DFT results

xenotime-type ScPO4
functional: HSE06
theoretical band gap: 6.8 eV
experimental value: optical gap 7.0 eV (single crystal, excitonic)

Nd2TiO2N2 (No. 129), NSP calculation
functional: r2SCAN
density: 6.58 g/cm^3

Sr2Pd (No. 139)
functional: PBE
total magnetic moment per atom: 0.0 μ_B/atom

TiO(SeO3) (No. 2)
functional: r2SCAN
ΔEf: -2.0 eV per atom

NbOsSb (No. 216)
functional: HSE06
theoretical band gap: 0.9 eV

KSi2N3 (No. 14)
functional: HSE06
theoretical minimum direct band gap: 4.50 eV
density: 3.21 g/cm^3
energy relative to the most stable decomposition products: 137 meV per atom

WO3 (No. 63)
functional: HSE06
theoretical band gap: 2.8 eV
experimental value: WO3 (P21/c): band gap 2.7 eV

Li10Hf2MoN8 (No. 12)
functional: r2SCAN, averaged at 300 K
average effective mass of holes: 0.70 mₑ

Sr5Au4Te3 (P-3m1)
functional: r2SCAN+rVV10
solar absorption efficiency of a flat surface: 68 %

YbNiZnSi2 (I-4m2)
functional: phonons alone in r2SCAN, at 300 K
r2SCAN electron mean free path at 300 K: 13.3 nm

ScMoN2 (No. 194)
functional: r2SCAN
density: 6.63 g/cm^3
cohesive energy of the solid: 5.94 eV per atom
DOS at EF: 0.482 per eV per atom

LiNiO2 (P21/c)
functional: r2SCAN+U
highest magnetic moment on any atom: 0.99 μ_B
saturation magnetic polarisation Js: 0.00 T
energy advantage of parallel spin alignment over the best alternative arrangement: -3 meV per magnetic atom